DFT-r2SCAN run on Pt2ZrGe in Cmcm finished: volume = 17 A^3/atom
DFT-r2SCAN run on CePdZn in Pnma, no. 62 finished: volume = 21 A^3/atom
r²SCAN+rVV10 run on CsUH2Br8 in P-1, no. 2 finished: volume = 31 A^3/atom
r²SCAN+rVV10 run on K2HAt in Pnma, no. 62 finished: volume = 32 A^3/atom
r²SCAN+rVV10 run on Bi3MnSe6 in P21/m, no. 11 finished: volume = 27 A^3/atom
r²SCAN+U run on La2ZnCoO6 in R-3 finished: volume = 12 A^3/atom
r²SCAN+U run on CaNiVO(PO4)2 in Pnma, no. 62 finished: volume = 12 A^3/atom; vs expt.: volume 11.89 Å³/atom (diffraction)
DFT-r2SCAN run on Nb5W4Al in P4/mmm, no. 123 finished: volume = 17 A^3/atom